Computed values

compound  space group  system  functional  remark  result  experiment
Ga<sub>4</sub>Ta<sub>2</sub>Sc  I4/mmm  -  HSEsol  -  calculated E<sub>gap</sub> 0.00 eV  -
CuPtFe  Imm2  spins parallel  MS-PBEl  -  net magnetic moment μ 1.15 μ_B/atom  -
Cu<sub>2</sub>BeGeS<sub>4</sub>  I-4  -  HSE  -  mass per unit volume 4.042 g cm⁻³; mean nearest-neighbour distance 2.178 angstrom; cell length a 5.247 angstrom; c-axis length 10.06 angstrom; average S-site bond length (4 nearest neighbors) 2.244 angstrom  -
SrCaS2O8  R-3  +1.6% uniaxial strain along [0001]  HSE06+BSE  -  ground-state direct-exciton binding energy 1.141 eV; refractive index at λ = 589 nm from the Bethe–Salpeter equation 1.707  -
B3 BeTe  -  +4.5% shear strain between [110] and [001]  MACE-MPA-0 (machine-learned potential)  -  energy difference ΔE with respect to the unstrained lattice 7.517 meV/atom; τ 2.304 GPa  -
Nb<sub>8</sub>TaZr<sub>3</sub>  R3m  -  r²SCAN  -  atomic volume 19.7 A^3/atom  -
Sn<sub>5</sub>RuSc  P4/mmm  -  HSE  -  bulk modulus K 85 GPa  -
SmAuO3  Pm-3m  -  TM  doubtful  D(E) averaged from about 0.2 eV below to about 0.2 eV above E<sub>F</sub> 1.669 states/eV per atom  -
AgLiNi<sub>4</sub>Zr<sub>4</sub>  P4/m  -  PET-OMat-S (machine-learned potential)  -  atomic volume 16.8 A^3/atom  -
SbGaO<sub>2</sub>Se  P4mm  +1.5% biaxial strain in the (001) plane  HSE  -  atomic volume 16.7 A^3/atom  -
Sn5C3Ge2  P3m1  -  r²SCAN  -  atomic volume 20.7 A^3/atom  -
AgPt<sub>2</sub>  I4/mmm  -  r²SCAN  -  cell length a 2.763 angstrom; c-axis length 12.50 angstrom; mass per unit volume 17.33 g cm⁻³; mean nearest-neighbour distance 2.763 angstrom  -
Ga<sub>2</sub>CoHf<sub>6</sub>  P-62m  -  GGA-PBEsol  -  D(E) averaged from about 0.2 eV below to about 0.2 eV above E<sub>F</sub> 1.087 states/eV per atom  -
K2ScTlCl6  R3  R3 order with 80% unlike pairs  HSE  -  calculated E<sub>gap</sub> 4.95 eV  -
TiO<sub>2</sub>  P6<sub>3</sub>/mmc  -  GGA-PBEsol  -  atomic volume 24.2 A^3/atom  TiO2 (P42/mnm): volume 10.39 Å³/atom (diffraction)
ZrNi4Zn2Ge  P4/mmm  -  HSE  without LO-TO splitting  ω<sub>max</sub>(Γ) 249 cm-1  -